Simulation summary

Q: What does r2SCAN give for B2 RuZr (Pm-3m, #221)?
A: The density is 9.22 g/cm³, the energy above competing phases is -218 meV/atom, the cohesive energy is 6.71 eV/atom and the states at Fermi level is 0.23 per eV per atom.

Q: What does r2SCAN give for orthorhombic CaCe2ThN4 (calcium cerium thorium nitride) (Cmmm, #65) (remark: the magnetic order is undecided)?
A: The magnetic moment is 0.21 μB per atom.

Task: estimate the r2SCAN+U result for orthorhombic LiO4SiV (Pnma, #62).
Answer: bulk modulus 135 GPa

Task: estimate the r2SCAN result for the (112) face of tetragonal BaPd2Sb2 (barium palladium antimonide) (P4/nmm, #129).
Answer: surface energy 0.63 J/m²

Q: What does r2SCAN, harmonic give for monoclinic GaAl2N3 (gallium aluminum nitride) (Cm, #8)?
A: The lowest optical phonon at Γ (negative if imaginary) by r2SCAN is 164 cm⁻¹, the highest phonon at Γ without the LO shift by r2SCAN is 792 cm⁻¹, the lowest phonon among the waves that double the cell (negative if imaginary) by r2SCAN is 106 cm⁻¹, the most imaginary phonon (negative, or 0 if there is none) by r2SCAN is 0 cm⁻¹, the top of the phonon spectrum by r2SCAN is 871 cm⁻¹ and the mean phonon frequency by r2SCAN is 494 cm⁻¹.

Task: estimate the isotropic Eliashberg theory in r2SCAN result for tetragonal intermetallic LaAuTl2 (I4/mmm, #139).
Answer: superconducting temperature by isotropic Eliashberg theory 2.2 K

Q: What does derived from AMSET without the carriers' screening of phonons (r2SCAN's bands fitted to HSE06's, with spin-orbit coupling), and from the phonons' Boltzmann equation (r2SCAN) give for monoclinic Mg3S2Se (Cc, #9)?
A: The peak figure of merit with holes at 600 K for the lattice scaled from 300 K is 0.033.

Q: What does r2SCAN give for kappa-phase FeHf9Mo4?
A: The lowest plasma frequency of any direction is 1.77 eV, the highest plasma frequency of any direction is 2.56 eV, the plasma frequency along a is 1.77 eV, the plasma frequency along b is 1.77 eV, the plasma frequency along c is 2.56 eV and the root-mean-square Fermi velocity is 1.83 10⁵ m/s.

Q: What does r2SCAN give for Zr5Si3B (P63/mcm)?
A: The bulk modulus is 141 GPa.

Task: estimate the r2SCAN result for hexagonal Co2Ge (P6_3/mmc, #194).
Answer: formation energy 0.07 eV per atom

Q: What does Boltzmann equation in r2SCAN give for HgBeSe2 (I-42d)?
A: The share of the lattice thermal conductivity that is tunnelling between modes at 300 K by the Boltzmann equation in r2SCAN is 8.03 %, the ratio of the best direction's lattice thermal conductivity to the worst's at 300 K by the Boltzmann equation in r2SCAN is 1.14, the lattice thermal conductivity in its worst direction at 300 K by the Boltzmann equation in r2SCAN is 1.43 W/(m K), the mean width of the phonons, as a share of their frequency, at 300 K by the Boltzmann equation in r2SCAN is 3.20 % and the mean lattice thermal conductivity at 300 K by the Boltzmann equation in r2SCAN is 1.56 W/(m K).

Q: What does r2SCAN give for 1T-Se2Ti (P-3m1, #164)?
A: The spin polarisation of the current, negative for the minority spin is 0.00 %, the lowest plasma frequency of any direction is 1.13 eV, the highest plasma frequency of any direction is 2.33 eV, the resistivity times mean free path is 51.6 10⁻¹⁶ Ω m², the resistivity times mean free path, along the best axis is 40.4 10⁻¹⁶ Ω m² and the resistivity times mean free path, along the worst axis is 115.4 10⁻¹⁶ Ω m².

Q: What does DD-r2SCANH with spin-orbit coupling give for orthorhombic CaTa2N4 (calcium tantalum nitride) (Ama2, #40)?
A: The excess of the least direct gap over the band gap by DD-r2SCANH is 0.18 eV.

Q: What does HSEsol give for tetragonal GeIn2Se (I-42d, #122)?
A: The calculated band gap is 0.46 eV.

Q: What does r2SCAN+U+rVV10 give for CuPO3F (P-1)?
A: The volume is 12.9 Å³ per atom.
In the lab, it shows a volume of 13.04 Å³/atom (120 K, diffraction).

Q: What does r2SCAN give for the (10-1) surface of Hf2Ni2P3 (C2/m) (no spin)?
A: The surface energy is 1.10 J/m².

Q: What does r2SCAN+U, from the elastic constants give for Ga4V2O9 (C2/c)?
A: The longitudinal sound speed of a polycrystal is 7.74 km/s, the shear sound speed of a polycrystal is 3.97 km/s and the Debye temperature from the elastic constants is 616 K.

Task: estimate the r2SCAN result for the (310) face of cubic Mn3GaN (manganese gallium nitride) (Pm-3m, #221).
Answer: work function 3.97 eV

Task: estimate the r2SCAN result for orthorhombic TiNbB2 (titanium niobium boride) (Amm2, #38).
Answer: logarithmic mean energy of the phonons that couple in r2SCAN 39.6 meV and product of λ and the phonons' mean square energy in r2SCAN 768 meV²

Task: estimate the r2SCAN with independent particles and HSEsol's gap, where absorption reaches 1 per μm result for ZrPtSn (F-43m) (gap: own, wavelength: 2000, thickness: 500) (remark: by direct transitions alone, 0.83 eV above the indirect gap).
Answer: photon energy at which absorption reaches 1 per μm 2.18 eV

Q: What does Boltzmann equation in r2SCAN, with Ba's mass set to 1 give for orthorhombic BaW2O6 (barium tungsten oxide) (Cmcm, #63) (temperature: 300, mass of: Ba, mass: 1.0) (remark: without scattering by electrons; metallic, and in good metals electrons carry most of the heat; the lattice part leaves out scattering by electrons, so may be too high)?
A: The mean lattice thermal conductivity at 300 K by the Boltzmann equation in r2SCAN, with one element's mass changed is 19.91 W/(m K), the lattice thermal conductivity in its best direction at 300 K by the Boltzmann equation in r2SCAN, with one element's mass changed is 31.80 W/(m K), the lattice thermal conductivity in its worst direction at 300 K by the Boltzmann equation in r2SCAN, with one element's mass changed is 12.80 W/(m K), the ratio of the best direction's lattice thermal conductivity to the worst's at 300 K by the Boltzmann equation in r2SCAN, with one element's mass changed is 2.48, the mean lattice thermal conductivity with one isotope of each element at 300 K by the Boltzmann equation in r2SCAN, with one element's mass changed is 20.09 W/(m K) and the lattice thermal conductivity along a at 300 K by the Boltzmann equation in r2SCAN, with one element's mass changed is 12.80 W/(m K).

Task: estimate the r2SCAN with the gap of HSE06, with independent particles result for tetragonal Ba4Bi2O (barium bismuth oxide) (I4mm, #107).
Answer: highest principal long-wave refractive index 2.97 and energy of the single oscillator that stands for its dispersion 2.8 eV

Task: estimate the r2SCAN result for the (112) face of tetragonal Ti4NbGe3 (titanium niobium germanide) (I4/mcm, #140).
Answer: surface energy 1.96 J/m²

Task: estimate the r2SCAN+rVV10 result for tetragonal ordered HgSe0.75S0.25 (P-4m2, #115).
Answer: calculated band gap 0.00 eV

Q: What does Boltzmann equation in r2SCAN give for trigonal GaO3Si (P-31m, #162)?
A: The share of the lattice thermal conductivity that is tunnelling between modes at 300 K by the Boltzmann equation in r2SCAN is 1.00 %, the ratio of the best direction's lattice thermal conductivity to the worst's at 300 K by the Boltzmann equation in r2SCAN is 1.66, the lattice thermal conductivity in its worst direction at 300 K by the Boltzmann equation in r2SCAN is 29.91 W/(m K), the mean width of the phonons, as a share of their frequency, in r2SCAN at 300 K is 0.7 % and the mean lattice thermal conductivity in r2SCAN at 300 K is 43.07 W/(m K).

Task: estimate the HSE06 result for Na2MnSnS4 (P2/m).
Answer: calculated band gap 0.64 eV
Experimentally, NaSn0.5Mn0.5S2 (alloy, trigonal, R-3m) has a band gap of 0.7 eV.

Task: estimate the r2SCAN+U result for CdNi2TeO6 (R3).
Answer: bulk modulus 163 GPa

Task: estimate the G0W0 with the Bethe-Salpeter equation (from r2SCAN) result for Sr2LaSbO6 (P21/c) (remark: estimated for the indirect exciton, with the direct one at 5.64 eV).
Answer: calculated optical gap by G0W0 and the Bethe-Salpeter equation 5.46 eV

Q: What does r2SCAN give for hexagonal intermetallic Sc3Mg2Pd3 (P6_3/mcm, #193)?
A: The phonon-limited resistivity at 300 K along the best direction in r2SCAN, with any correction for spin-orbit coupling is 60.84 μΩ cm.

Q: What does HSE06 give for Al2(CN2)3 (R-3c)?
A: The lattice thermal conductivity along a at 300 K by the Boltzmann equation in HSE06 is 11.45 W/(m K), the lattice thermal conductivity along b at 300 K by the Boltzmann equation in HSE06 is 11.45 W/(m K), the lattice thermal conductivity along c at 300 K by the Boltzmann equation in HSE06 is 17.27 W/(m K), the free path beyond which half of the heat is carried at 300 K by the Boltzmann equation in HSE06 is 28.2 nm, the mean lattice thermal conductivity with one isotope of each element at 300 K by the Boltzmann equation in HSE06 is 13.40 W/(m K) and the share of the heat-carrying phonons' scattering that is by four-phonon collisions at 300 K by the Boltzmann equation in HSE06 is 15.0 %.

Q: What does r2SCAN+rVV10 give for the (20-1) surface of Bi3SbSe6 (P21/m)?
A: The surface energy is 0.30 J/m².

Q: What does r2SCAN give for Ba2TiSnO6 (Fm-3m)?
A: The bulk modulus is 169 GPa.